Simulation summary

We ran HSE06 on a (10-10) slab of ZnMn2C in P6_3/mmc, No. 194 (9.7-Å-thick slab) (remark: doubtful: it includes the strain energy of another functional's geometry) and found that its surface energy is 1.57 J/m2.
When the (010) surface of CdHg4S5 in Cm (8.3 Å film) is calculated with PBEsol, the electron affinity is 4.77 eV.
We ran SevenNet-l3i5+D3(BJ) (machine-learned potential) on MgAlGaSnAs4 in I-4 and found that its bulk modulus is 59 GPa.
When a neutral O vacancy defect (site 3 of 4) in YBa2B2O6Cl in P2_1/m, No. 11 (supercell of 48 atoms) is calculated with PBEsol, the calculated widest gap near the Fermi level is 2.163 eV and the calculated gap between filled and empty levels is 1.996 eV.
When the neutral Hg self-interstitial in HgNa2Br4 in Cmmm, No. 65 (relative to the pure elements, supercell of 28 atoms) is calculated with r2SCAN, the formation energy is 0.65 eV.
We ran HSE06 on Se substituting for Te (next to 3 Ag and 3 Sb) in Ag4GeSb3Te8 in R-3m (1 in 16) and found that its substitution energy is -0.15 eV.
When BiNa2Rb in Pmmn, No. 59 is calculated with PBEsol (remark: without LO-TO splitting), the highest zone-center phonon frequency is 178 cm-1.
When a (001) slab of C54 Al2Ru (8.8-Å-thick slab) is calculated with TASK, the work function is 4.24 eV.
We ran r2SCAN+rVV10 on P substituting for As (next to 2 Si) in Ba3Si2As4 in C2/c (1 in 16) (remark: doubtful: it includes the strain energy of another functional's geometry) and found that its substitution energy is -0.04 eV.
When a (100) slab of magnesium sesquicarbide in C2/m, No. 12 (4.7-Å-thick slab) is calculated with N12-SX, the calculated smallest direct gap is 2.670 eV.
When a neutral F vacancy defect in VZrO4F in C2/m, No. 12 (relative to the pure elements, supercell of 28 atoms) is calculated with HSE06 (remark: doubtful: it includes the strain energy of another functional's geometry), the formation energy is 3.94 eV.
We ran r2SCAN+D3(BJ)-ATM on a neutral Ti vacancy defect (site 1 of 2) in Ti3ZrO8 in P-4m2, No. 115 (supercell of 48 atoms) (remark: doubtful: the cell isn't fully relaxed) and found that its calculated widest gap near the Fermi level is 1.327 eV and its calculated gap between filled and empty levels is 0.033 eV.
We ran r2SCAN on a (010) slab of scandium(III) telluride in Immm, No. 71 (14.4-Å-thick slab) and found that its electron affinity is 4.43 eV.
When neutral antisite Sb on the Ga sublattice in Al3GaAs2Sb2 in P-4m2, No. 115 (supercell of 32 atoms) is calculated with r2SCAN, the calculated widest gap near the Fermi level is 0.414 eV and the calculated gap between filled and empty levels is 0.000 eV.
We ran HSE06 on PdMnTe4 in P2/m, No. 10 and found that its net magnetic moment is 0.54 μB/atom.
We ran evGW0@r2SCAN on a Ca-for-Mg substitution (next to 2 S and 4 Se) in Mg5S4Se in I4/mmm, No. 139 (substitution level 1/25) and found that its calculated widest gap near the Fermi level is 4.258 eV and its calculated gap between filled and empty levels is 4.258 eV.
When La2NTe in P4/nmm, No. 129 is calculated with r2SCAN, the volume is 26.7 Å³/atom.
When a (101) slab of NiV in P4/nmm, No. 129 (10.3-Å-thick slab) is calculated with r2SCAN, the surface energy is 3.18 J/m2.
We ran MACE-MPA-0 (machine-learned potential) on a neutral Nb-on-Ta antisite in K4Ta3NbO12 in Im-3m (40-atom cell, from the pure elements) and found that its formation energy is 1.12 eV.
When ZrNiCuAl in F-43m is calculated with EAM (force field), the elastic constant C11 is 101.0 GPa, the elastic constant C12 is 105.2 GPa and the elastic constant C44 is 50.25 GPa.
We ran HSE06 on an Ag-for-Mg substitution in magnesium tantalate in P4_2/mnm, No. 136 (substitution level 1/4) (remark: doubtful: a hybrid seldom loses a moment, so this one has probably kept a false state from its start) and found that its calculated widest gap near the Fermi level is 2.760 eV, its calculated gap between filled and empty levels is 0.000 eV, its net spin moment of the cell is 0.000 μB and its largest spin moment on one atom is 0.000 μB. In experiments on MgTa2O6 (P42/mnm), the optical gap is 4.28 eV (at an unstated temperature, from the absorption edge in transmission, on a single crystal).
We ran MACE-MPA-0 (machine-learned potential) on a (100) slab of AuScBa in P4/nmm, No. 129 (12.0-Å-thick slab) and found that its surface energy is 0.55 J/m2.
We ran PBEsol on Cd4AsSe2I in I-42m, No. 121 and found that its volume is 30.3 Å³/atom.
We ran HISS on a (11-20) slab of ZnCaAsH in R-3m, No. 166 (4.1-Å-thick slab) and found that its electron affinity is 2.27 eV.